DFT results

According to HSE06@PBE, a 2D slab of CdMoO₆Te in #113 (2-layer stack) has a calculated band gap of 4.50 eV. Measurements on bulk CdMoO6Te (tetragonal, P-421m) find a band gap of 3.59 eV. At the DFT-r2SCAN level, ordered Al₀.₇₅Ga₀.₂₅N in #186 shows a calculated band gap of 3.97 eV. As measured, Al0.75Ga0.25N (alloy, wurtzite, P63mc) has a band gap of 5.25 eV (film, 300 K, deep-UV photoluminescence). According to HSE06@PBE, double perovskite Ba2MgWO6 in Fm-3m has a calculated band gap of 4.62 eV. At the DFT-PBEsol level, the iron diantimonide (001) surface in #58 (4.7 Å thick layer) shows a calculated band gap of 0.00 eV. Experiment gives bulk FeSb2 (Pnnm) a band gap of 0.03 eV (single crystal, thermally activated resistivity). At the DFT (LDA) level, the Ru-Pt compound Ru₂Pt in #71 shows a calculated band gap of 0.00 eV. At the rev-vdW-DF2 level, a 2D slab of BiSbSnTe₄ in #160 (2-layer stack) shows a calculated band gap of 0.43 eV. At the DFT-PBE level, a (110) surface slab of iron rhodium (around 8 Å in thickness) shows a calculated band gap of 0.00 eV. According to PBE0@PBE, the (100) surface of Na4ZrCO6 in C2 (9.3 Å film) has a calculated band gap of 5.07 eV. According to DFT-PBEsol, the ordered W₀.₅Mo₀.₅ (010) surface in #25 (20.0 Å thick layer) has a calculated band gap of 0.00 eV. According to DFT-PBEsol, the (010) facet of cobalt nickel boride CoNiB₂ in #38 (8.6 Å thick layer) has a calculated band gap of 0.00 eV. According to GLLB-SC, SSeSi in #46 has a calculated band gap of 3.67 eV. According to HSE06@PBE, a 2D slab of 4H-tin disulfide in #186 (2-layer stack) has a calculated band gap of 2.23 eV. Measurements on bulk SnS2 (4-layer polytype, P63mc) find a band gap of 2.22 eV (optical absorption). According to DFT-PBEsol, the (010) facet of W-Mo compound W₂Mo in #69 (8.9 Å thick layer) has a calculated band gap of 0.00 eV. At the HSE06@PBE level, the matlockite-type BaClF (100) surface (4.4 Å thick layer) shows a calculated band gap of 6.88 eV. At the rev-vdW-DF2 level, the ordered Ba₀.₂Sr₀.₈ (0001) surface in #166 (17.2 Å thick layer) shows a calculated band gap of 0.00 eV. At the DFT-PBE level, the 2H-aluminum phosphide (112̄0) surface (11.7 Å thick layer) shows a calculated band gap of 1.89 eV. In the lab, bulk AlP (F-43m) shows a band gap of 2.45 eV (300 K, indirect). At the DFT-HSE06 level, a 2D slab of arsenic triselenide in #12 (2-layer stack) (remark: doubtful: the k-points may have missed a band edge, or a crossing of bands) shows a calculated band gap of 1.29 eV. In experiments on bulk As2Se3 (amorphous), the optical gap is 1.7 eV (optical absorption edge). At the HSE06@PBE level, WSSe in R3m shows a calculated band gap of 1.24 eV. As measured, WSSe (R3m) has an optical gap of 1.77 eV (film, 1 layer, 295 K, micro-photoluminescence peak). According to PW91, the Ru-Fe-Ni compound RuFe₂Ni in #123 has a calculated band gap of 0.00 eV. According to DFT-r2SCAN, the lanthanum yttrium aluminum oxide La₂YAlO₆ in #4 has a calculated band gap of 4.63 eV. According to PW91, the (010) facet of In-Ga compound In₂Ga in #69 (7.2 Å thick layer) has a calculated band gap of 0.00 eV. At the DFT-HSE06 level, ordered Sn₀.₃₁₂₅Ge₀.₆₈₇₅ in #6 (remark: doubtful: the step to a band edge, which was taken from another method's bands, may not hold here) shows a calculated band gap of 0.00 eV. According to DFT-HSE06, the ordered Ge₀.₂₅Si₀.₇₅ (112̄0) surface in #156 (7.7-Å-thick slab passivated with hydrogen) has a calculated band gap of 2.34 eV. At the DFT-PBEsol level, the (100) surface of MgCd4SSe4 in Imm2 (6.4 Å film) shows a calculated band gap of 1.50 eV. At the DFT-HSE06 level, the ordered MgS₀.₅Se₀.₂₅Te₀.₂₅ (112̄0) surface in #156 (4.2 Å thick layer) shows a calculated band gap of 3.95 eV. According to DFT-PBE, Fe3Sn in P63/mmc has a calculated band gap of 0.00 eV. At the DFT-PBEsol level, the MoSi2-type AlAu₂ (001) surface in #139 (8.7 Å thick layer) shows a calculated band gap of 0.00 eV. In the lab, bulk AlAu2 (phase not stated) shows a band gap of 0 eV (metallic, no gap). At the HSE06@PBE level, the ordered Mg₀.₅Zn₀.₅O (110) surface in #123 (6.4 Å thick layer) shows a calculated band gap of 2.89 eV. As measured, Mg0.5Zn0.5O (alloy) has a band gap of 4.5 eV (film). According to HSE06@PBE, the (001) facet of zinc tin oxide ZnSn₂O₅ in #63 (10.4 Å thick layer) has a calculated band gap of 2.21 eV. At the RPBE level, GeMg₂O₄Zn in #10 shows a calculated band gap of 1.68 eV. According to PW91, a 2D slab of niobium tungsten telluride NbWTe₄ has a calculated band gap of 0.00 eV. According to DFT-r2SCAN, LuScSi2O7 in C2 has a calculated band gap of 5.23 eV.